Calculated properties

MS0 gives a (001)-oriented RuSeTe surface in P213, no. 198 (slab thickness = 6.2 Å) a valence band maximum below the vacuum level of 5.0 eV. r2SCAN gives Hg substituting for Cu (site 1 of 2) in Cu3PSe4 in Pmn21 (1 in 12) an energy of substitution of 1.1 eV. mBEEF gives a (001)-oriented rock-salt YS surface in Fm-3m, no. 225 (slab thickness = 8.2 Å) (remark: doubtful) a WF of 2.2 eV. PBEsol predicts that a neutral Se vacancy (next to 2 Cu, 1 Rh and 1 Se) in Cu2RhSe4 in P2/m (28-atom cell) has an electronic DOS in a window of about ±0.4 eV centered on the Fermi energy of 0.430 states/eV per atom. optB88-vdW gives the (100) surface of AuSnAs in C2 (6.7 Å film) (remark: doubtful) a WF of 4.8 eV. PET-MAD-S 1.6 (machine-learned potential) gives Cu2Au2InSb in Imm2, no. 44 an average volume per atom of 18 Å³ per atom. SevenNet-0 (machine-learned potential) predicts that a (110)-oriented Sc5RhPd4 surface in P4/mmm, no. 123 (slab thickness = 9.2 Å) has a γ_surf of 1.0 J/m2. PET-OMat-S (machine-learned potential) gives Fe2Pd5 in C2/c, no. 15 a compression modulus of 145 GPa. vdW-DF-cx gives a (100)-oriented MgS surface in P42/mnm, no. 136 (slab thickness = 10.2 Å) an EA of 3.2 eV. MEAM (force field) predicts that a (100)-oriented Pt4Cu surface in I4/m, no. 87 (slab thickness = 9.1 Å) has a γ_surf of 2.3 J/m2. r2SCAN predicts that a (001)-oriented Fe3Co2 surface in I4/mmm, no. 139 (slab thickness = 21.1 Å) has an electronic DOS in a window of about ±0.2 eV centered on the Fermi energy of 0.589 states/eV per atom, an electron spin polarization in an energy window around E_F of -54.15 % and a maximum local spin moment of 3.178 μ_B. PBEsol+D3(BJ) predicts that a sheet of Li2TeCl6 in P-31m (1 layer) has an electron effective mass m* of 1.26 m₀. r2SCAN predicts that a (10-11)-oriented Li2CeN2 surface in P-3m1, no. 164 (slab thickness = 8.0 Å) has a valence band maximum below the vacuum level of 3.3 eV. revTPSS predicts that Li8TaO6 in R-3 has an electronic DOS in a window of about ±0.4 eV centered on the Fermi energy of 0.342 states/eV per atom. HSE06+D3 gives a sheet of NaTaOCl4 in C2/m (2 layers) (remark: doubtful: the cells may differ in a second way, such as a distortion that only some of them made, so their differences needn't come from the stated change) a calculated smallest valence-to-conduction band gap at the same k-point of 4.403 eV. MACE-MPA-0 (machine-learned potential) gives ilmenite-type CoTiO3 an average volume per atom of 11 Å³ per atom. Experiment gives it a volume of 10.31 Å³/atom (diffraction). vdW-DF2 gives Ti4Ni5Ag3Al4 in P-43m, no. 215 an electronic DOS in a window of about ±0.4 eV centered on the Fermi energy of 0.681 states/eV per atom. r2SCAN gives a (11-20)-oriented BaTaRhO6 surface in P312, no. 149 (slab thickness = 7.9 Å) a maximum local spin moment of 0.367 μ_B. SCAN+rVV10 predicts that a neutral In antisite on the As site (next to 1 Al and 3 In) in ordered In0.5Al0.5As0.5Sb0.5 in P3m1, no. 156 (32 atoms per supercell, pure elements as reference) (remark: doubtful: it includes the strain energy of another functional's geometry) has a defect formation energy of 1.9 eV. PBEsol predicts that the (100) surface of YZnGa3 in I4mm (8.3 Å film) has an electronic DOS in a window of about ±0.2 eV centered on the Fermi energy of 0.320 states/eV per atom. r2SCAN predicts that a Cd atom occupying a Cr lattice site in cubic Laves phase NbCr2 (substitution level 1/16) has a lattice constant a of 6.968 Å, an average nearest-neighbor distance at the 6-coordinate dopant site of 2.618 Å and a ΔV_atom/V_atom of 2.326 %. r²SCAN+rVV10 gives Pt substituting for Ni in NiRhF6 in R-3 (1 in 4) a total spin moment m_s of the cell of 8 μ_B and a maximum local spin moment of 1.821 μ_B. r2SCAN predicts that a (010)-oriented Y6Rh5Cu surface in Cmmm, no. 65 (slab thickness = 21.5 Å) has a WF of 3.4 eV. PBEsol gives RuZn4 in I4/m, no. 87 a lowest optical phonon frequency at Γ (imaginary shown as negative) of 117.4 cm-1. HSE06 gives the (110) surface of NaLiZnSe2 in C2/m (15.2 Å film) a calculated band gap of 2.8 eV. HSE06 gives a Pt atom occupying a Ni lattice site in Fe2NiGa in P4/mmm, no. 123 (Pt doping level: 25%) an electronic DOS in a window of about ±0.4 eV centered on the Fermi energy of 0.331 states/eV per atom, an electron spin polarization in an energy window around E_F of -27.80 %, a total spin moment m_s of the cell of 25.04 μ_B and a maximum local spin moment of 3.200 μ_B. PET-OMAD-S (machine-learned potential) gives the neutral Y vacancy (site 1 of 2) in Y3Ag2Si4 in C2/m, no. 12 (27 atoms per supercell, pure elements as reference) a defect formation energy of 3.7 eV. MS2 predicts that an Y atom occupying a Sc lattice site (site 1 of 2) in Sc3InO6 in R-3, no. 148 (substitution level 1/12) (remark: doubtful: it includes the strain energy of another functional's geometry) has an energy of substitution of 0.3 eV. PBEsol gives a neutral F interstitial in MgCrF6 in P312, no. 149 (24 atoms per supercell, pure elements as reference) a defect formation energy of 1.2 eV. LDA predicts that Sc2Pd2Pt2Zn3 in Cm, no. 8 has an electronic DOS in a window of about ±0.4 eV centered on the Fermi energy of 0.347 states/eV per atom. PBEsol predicts that a neutral As-on-Al antisite (site 4 of 6) in Al6As5Sb in P3m1 (48-atom cell, from the pure elements) has a defect formation energy of 2.1 eV. HSE06 predicts that AgCuAl2Te4 in I-42m has a formation energy per atom of -0.5 eV per atom.